Computed values

Calculations on Se2V [P-3m1] (shear strain of +6.75% between the [11-20] and [1-100] directions) with DFT-r2SCAN yield a net spin moment of 0.00 μ_B/atom.

With DFT-PBE, we obtain for AgW4 [Fmmm] ((001) in-plane biaxial strain of +2.4%) a cell volume per atom of 16.9 Å3/atom.

With PBE+D3(BJ), we obtain for YAlB2N4 [P3m1] a cell volume per atom of 10.1 Å3/atom.

Calculations on CoLu2O6Ti [Fm-3m] with PET-OMat-S (machine-learned potential) yield a lowest zone-centre optic mode frequency (negative when imaginary) of -352.2 cm-1.

Calculations on AgAl [P-6m2] with DFT-r2SCAN yield a lowest zone-centre optic mode frequency (negative when imaginary) of 129.8 cm-1.

With WC, we obtain for BaO6SnSrTi [Pmmm] a cell volume per atom of 13.1 Å3/atom.

With PET-MAD-S 1.6 (machine-learned potential), we obtain for HfOSi [P4/nmm] (remark: without LO-TO splitting) an ω_max(Γ) of 542 cm-1.

Calculations on Ag4FeO3 [Cc] with DFT-r2SCAN yield a highest spin magnetic moment among all atomic sites of 3.660 μB.

With vdW-DF-cx, we obtain for Li2O6SbTa [R3] (remark: without LO-TO splitting) an ω_max(Γ) of 814 cm-1.

In the lab, O3W (P6/mmm) shows a band gap of 2.81 eV (nanostructure, UV-vis diffuse reflectance). Calculations on hexagonal O3W [P6/mmm] (P = 5 GPa) with DFT-PBEsol yield a theoretical bandgap energy of 0.46 eV.

When unstrained SZn (8-layer polytype, P63mc) is measured, the volume is 19.71 Å³/atom (diffraction). Calculations on 8H-SZn [P63mc] (+4.5% [0001] uniaxial strain) with PET-OMAD-S (machine-learned potential) yield a cell volume per atom of 19.7 Å3/atom.

With DFT-PBE, we obtain for RbCa4AsO3 [P-6m2] (-1.6% uniaxial strain along [0001]) (remark: without LO-TO splitting) an ω_max(Γ) of 475 cm-1.

With HSE06@PBE, we obtain for Br4Sn [P21/c] a theoretical minimum direct band gap of 3.690 eV.

Calculations on MgTaInC [P-6m2] with SevenNet-l3i5 (machine-learned potential) (remark: without LO-TO splitting) yield an ω_max(Γ) of 566 cm-1.

With RPBE, we obtain for LaO6Ti2Y [Fm-3m] a DOS within ~0.2 eV of EF of 0.457 states/eV per atom.

With DFT-r2SCAN, we obtain for MgCd4Zn3O8 [Pm] (+2.4% uniaxial strain along [001]) a harmonic mean of the directional hole effective masses of 0.452 m_e, a strain-induced change in total energy of 2.050 meV/atom and a uniaxial normal stress (compression negative) of 2.070 GPa.

Calculations on AlAsInP [Pm] (+1.5% [010] uniaxial strain) with HSE06@PBE yield a theoretical bandgap energy of 1.71 eV.

With MS2, we obtain for PbSnTe2 [R-3m] a cell volume per atom of 32.2 Å3/atom.

With GW (G0W0 from PBE), we obtain for SnSi3C4 [P3m1] (-3% biaxial strain in the (0001) plane) a theoretical minimum direct band gap of 2.961 eV.

With SevenNet-0 (machine-learned potential), we obtain for InAlO3 [Pm-3m] (at 8 GPa) a cell volume per atom of 9.9 Å3/atom.

With DFT-PBE, we obtain for Cs3RbPt2Cl12 [P-4m2] a cell volume per atom of 32.2 Å3/atom.

Calculations on MoSSe [P-6m2] ((0001) in-plane biaxial strain of +2%) with PBE+D3(BJ) yield a lattice parameter a of 3.275 Å, a length of lattice vector c of 12.31 Å, a density ρ of 6.013 g/cm^3, an average nearest-neighbor distance of 2.478 Å, a shortest bond length from Mo to its first coordination sphere of 2.429 Å and a longest Mo–neighbour distance in the first coordination sphere of 2.527 Å.

Calculations on paraelectric LiNbO3 ((11-20) in-plane biaxial strain of +1.5%, no out-of-plane cell relaxation) with DFT-PBE yield a strain-induced change in total energy of 5.116 meV/atom and a half-trace of the in-plane stress tensor (compression negative) of 5.078 GPa.

Calculations on WC-type NNb ((10-10) in-plane biaxial strain of +2.4%, no out-of-plane cell relaxation) with DFT-PBEsol (remark: doubtful) yield a strain-induced change in total energy of 29.99 meV/atom.